DFT results

| Formula | Space group | System | Functional | Result | expt. |
|---|---|---|---|---|---|
| α-GeS | - | - | r²SCAN+rVV10 | unit cell dimension a 10.61 Å; lattice parameter b 3.608 Å; length of lattice vector c 4.425 Å; mass per unit volume 4.107 g/cm3; mean NN distance 2.424 Å | a = 10.481, b = 3.646, c = 4.299 Å (diffraction, on the paper's own axes), density = 4.24 g/cm³ (orthorhombic, single crystal, calculated from X-ray cell) |
| SnNi2Hf2 | P4/mbm, no. 127 | uniaxial strain ε = -1% along [001] | GGA-PBE | unit cell dimension a 7.106 Å; length of lattice vector c 3.354 Å; mass per unit volume 11.63 g/cm3; mean NN distance 2.644 Å; minimum first-shell distance around Ni 2.526 Å; maximum first-shell Ni–neighbour separation r_max 2.806 Å | - |
| tetragonal WO3 | P4/nmm, no. 129 | uniaxial strain ε = +2.25% along [001] | GGA-PBEsol | unit cell dimension a 5.317 Å; length of lattice vector c 4.001 Å; mass per unit volume 6.805 g/cm3; mean NN distance 1.831 Å; minimum first-shell distance around O 1.762 Å; maximum first-shell O–neighbour separation r_max 1.900 Å | unstrained WO3 (P21/c): density = 7.16 g/cm³ (crystalline, approximate); unstrained WO3 (P4/nmm): a = 5.303, c = 3.935 Å (diffraction) |
| HgCd2S2Se | P3m1, no. 156 | (0001)-plane biaxial strain: +0.8% | GGA-PBE | unit cell dimension a 4.311 Å; length of lattice vector c 20.79 Å; mass per unit volume 5.642 g/cm3; mean NN distance 2.613 Å; minimum first-shell distance around Cd 2.580 Å; maximum first-shell Cd–neighbour separation r_max 2.695 Å | - |
| ordered Hg0.5Zn1.5SnO3 | Pmm2, no. 25 | at 6 GPa | PBE+D3(BJ) | unit cell dimension a 3.244 Å; lattice parameter b 10.65 Å; length of lattice vector c 4.609 Å; mass per unit volume 7.615 g/cm3; mean NN distance 2.020 Å; mean bond length between the Hg site and its 2 nearest neighbours 2.339 Å | - |
| CuPt | P4/mmm | at 6 GPa | GGA-PBE | unit cell dimension a 2.750 Å; length of lattice vector c 3.579 Å; mass per unit volume 15.87 g/cm3; mean NN distance 2.642 Å; minimum first-shell distance around Pt 2.642 Å; maximum first-shell Pt–neighbour separation r_max 2.750 Å | CuPt (hongshiite, R-3m) at ambient pressure: density = 15.75 g/cm³ |
| In3Au2Pd | R3m, no. 160 | (0001)-plane biaxial strain: +1% | GGA-PBE | unit cell dimension a 4.652 Å; length of lattice vector c 22.31 Å; mass per unit volume 10.06 g/cm3; mean NN distance 2.765 Å; minimum first-shell distance around In 2.720 Å; maximum first-shell In–neighbour separation r_max 3.499 Å | - |
| Ga2NAs | P3m1 | at 5 GPa | GGA-PBEsol | unit cell dimension a 3.510 Å; length of lattice vector c 5.951 Å; mass per unit volume 5.972 g/cm3; mean NN distance 2.065 Å; mean bond length between the As site and its 4 nearest neighbours 2.340 Å | - |
| Al5Ga3N3As5 | Cm, no. 8 | (100)-plane biaxial strain: +1% | GGA-PBEsol | unit cell dimension a 23.19 Å; lattice parameter b 3.849 Å; length of lattice vector c 6.702 Å; mass per unit volume 4.226 g/cm3; mean NN distance 2.152 Å; minimum first-shell distance around Ga 1.937 Å | - |
| Co2SbAsS2 | P21, no. 4 | (001)-plane biaxial strain: -1.6% | GGA-PBE | unit cell dimension a 5.624 Å; lattice parameter b 5.629 Å; length of lattice vector c 5.761 Å; mass per unit volume 6.896 g/cm3; mean NN distance 2.309 Å; minimum first-shell distance around As 2.371 Å | - |
| C54 TiGe2 | Fddd | - | GGA-PBE | unit cell dimension a 5.070 Å; lattice parameter b 8.661 Å; length of lattice vector c 8.831 Å; mass per unit volume 6.617 g/cm3; mean NN distance 2.641 Å; shortest interatomic distance involving Ti 2.641 Å | a = 8.611, b = 5.031, c = 8.789 Å (powder XRD, on the paper's own axes), density = 6.69 g/cm³ (TiSi2 type, X-ray) |
| AlIn6P5As2 | R3m, no. 160 | - | GGA-PBEsol | unit cell dimension a 4.155 Å; length of lattice vector c 71.38 Å; mass per unit volume 4.764 g/cm3; mean NN distance 2.528 Å | - |
| Tl2Ga2SbBi3 | Pm, no. 6 | - | GGA-PBEsol | unit cell dimension a 4.440 Å; lattice parameter b 4.432 Å; length of lattice vector c 11.33 Å; mass per unit volume 9.700 g/cm3; mean NN distance 2.978 Å; lattice angle β of the conventional cell 95.10 ° | - |
| ZrCe3O8 | C2/c, no. 15 | (010)-plane biaxial strain: +2.4% | GGA-PBEsol | unit cell dimension a 10.89 Å; lattice parameter b 10.58 Å; length of lattice vector c 5.473 Å; mass per unit volume 6.738 g/cm3; mean NN distance 2.191 Å; minimum first-shell distance around O 2.077 Å | - |
| ScYbSi2 | Amm2, no. 38 | - | GGA-PBE | unit cell dimension a 3.747 Å; lattice parameter b 4.214 Å; length of lattice vector c 10.39 Å; mass per unit volume 5.552 g/cm3; mean NN distance 2.655 Å; minimum first-shell distance around Si 2.426 Å | - |
| PbGaTe | R-3m, no. 166 | - | rev-vdW-DF2 | unit cell dimension a 3.962 Å; length of lattice vector c 42.70 Å; mass per unit volume 6.944 g/cm3; mean NN distance 2.739 Å; minimum first-shell distance around Ga 2.670 Å; maximum first-shell Ga–neighbour separation r_max 2.875 Å | - |
| RuFeCr2N | P4/mmm, no. 123 | (110)-plane biaxial strain: +1% | GGA-PBEsol | unit cell dimension a 3.773 Å; length of lattice vector c 3.696 Å; mass per unit volume 8.679 g/cm3; mean NN distance 2.022 Å; minimum first-shell distance around N 1.848 Å; maximum first-shell N–neighbour separation r_max 1.886 Å | - |
| SnMg3Si2N6 | P31m, no. 157 | - | GGA-PBE | unit cell dimension a 5.562 Å; length of lattice vector c 5.370 Å; mass per unit volume 3.830 g/cm3; mean NN distance 1.854 Å; minimum first-shell distance around Sn 2.006 Å; maximum first-shell Sn–neighbour separation r_max 2.245 Å | - |
| trigonal Se | P3221 | -1.2% biaxial strain in the (0001) plane | PBE+D3(BJ) | unit cell dimension a 4.012 Å; length of lattice vector c 5.168 Å; mass per unit volume 5.460 g/cm3; mean NN distance 2.451 Å; minimum first-shell distance around Se 2.451 Å; maximum first-shell Se–neighbour separation r_max 2.451 Å | unstrained Se (hexagonal chains, P3121): density = 4.81 g/cm³ (298 K); unstrained Se (trigonal chain structure, P3121): a = 4.368, c = 4.958 Å (x-ray diffraction) |
| Cd3SeTe2 | P3m1 | - | LDA | unit cell dimension a 4.452 Å; length of lattice vector c 10.88 Å; mass per unit volume 5.969 g/cm3; mean NN distance 2.694 Å; minimum first-shell distance around Te 2.756 Å; maximum first-shell Te–neighbour separation r_max 2.782 Å | - |
| Ge4N4OS | Cm, no. 8 | uniaxial strain ε = +2% along [010] | LDA | unit cell dimension a 5.671 Å; lattice parameter b 10.04 Å; length of lattice vector c 5.061 Å; mass per unit volume 4.549 g/cm3; mean NN distance 1.841 Å; minimum first-shell distance around O 1.765 Å | - |
| Fe2Sr2O5 | Cc, no. 9 | - | PBE+U | unit cell dimension a 16.64 Å; lattice parameter b 5.761 Å; length of lattice vector c 5.592 Å; lattice angle β of the conventional cell 109.6 ° | - |
| CoCr3Zn2O8 | C2/m, no. 12 | - | PBE+U | unit cell dimension a 10.23 Å; lattice parameter b 5.971 Å; length of lattice vector c 5.917 Å; lattice angle β of the conventional cell 125.1 ° | - |
| Ta2LuLaO8 | C2, no. 5 | (001)-plane biaxial strain: +1% | GGA-PBE | unit cell dimension a 7.174 Å; lattice parameter b 11.32 Å; length of lattice vector c 5.131 Å; mass per unit volume 8.456 g/cm3; mean NN distance 1.983 Å; minimum first-shell distance around O 1.874 Å | - |
| 3R-WSe2 | - | at 1 GPa | PBE+D3(BJ) | unit cell dimension a 3.272 Å; length of lattice vector c 18.88 Å; mass per unit volume 9.728 g/cm3; mean NN distance 2.530 Å; minimum first-shell distance around Se 2.529 Å; maximum first-shell Se–neighbour separation r_max 2.531 Å | WSe2 (hexagonal, P63/mmc) at ambient pressure: density = 9 g/cm³ |
| Mn3Ba2O5 | C2/m, no. 12 | - | PBE+U | unit cell dimension a 5.686 Å; lattice parameter b 19.42 Å; length of lattice vector c 3.634 Å; lattice angle β of the conventional cell 129.4 ° | - |
| PdCoSi4 | R-3m, no. 166 | uniaxial strain ε = -2% along [0001] | r²SCAN | unit cell dimension a 3.872 Å; length of lattice vector c 38.82 Å; mass per unit volume 5.490 g/cm3; mean NN distance 2.317 Å; minimum first-shell distance around Co 2.211 Å; maximum first-shell Co–neighbour separation r_max 2.360 Å | - |
| BaSi2 | P6/mmm, no. 191 | - | GGA-PBEsol | unit cell dimension a 4.091 Å; length of lattice vector c 4.995 Å; mass per unit volume 4.438 g/cm3; mean NN distance 2.720 Å; minimum first-shell distance around Si 2.362 Å; maximum first-shell Si–neighbour separation r_max 2.362 Å | a = 4.39, c = 4.83 Å (diffraction); BaSi2 (orthorhombic BaSi2 type, Pnma): density = 3.68 g/cm³ |
| AlIn5N6 | P-4m2, no. 115 | (001)-plane biaxial strain: +1.5% | r²SCAN | unit cell dimension a 3.505 Å; length of lattice vector c 14.44 Å; mass per unit volume 6.412 g/cm3; mean NN distance 2.112 Å; minimum first-shell distance around N 1.959 Å; maximum first-shell N–neighbour separation r_max 2.169 Å | - |
| Hg4Sn2S5Te | P3m1 | - | r²SCAN | unit cell dimension a 4.046 Å; length of lattice vector c 19.56 Å; mass per unit volume 7.948 g/cm3; mean NN distance 2.811 Å; minimum first-shell distance around Sn 2.808 Å; maximum first-shell Sn–neighbour separation r_max 3.021 Å | - |
| ordered In0.75Ga0.25Se | I-42m, no. 121 | (001)-plane biaxial strain: +1% | LDA | unit cell dimension a 7.882 Å; length of lattice vector c 6.409 Å; mass per unit volume 6.089 g/cm3; mean NN distance 2.640 Å; minimum first-shell distance around In 2.588 Å; maximum first-shell In–neighbour separation r_max 3.391 Å | - |
| ordered Ba0.5Sr0.5TiO3 | Amm2, no. 38 | (010)-plane biaxial strain: -1% | GGA-PBEsol | unit cell dimension a 7.768 Å; lattice parameter b 5.616 Å; length of lattice vector c 5.545 Å; mass per unit volume 5.720 g/cm3; mean NN distance 2.061 Å; minimum first-shell distance around Ti 1.890 Å | - |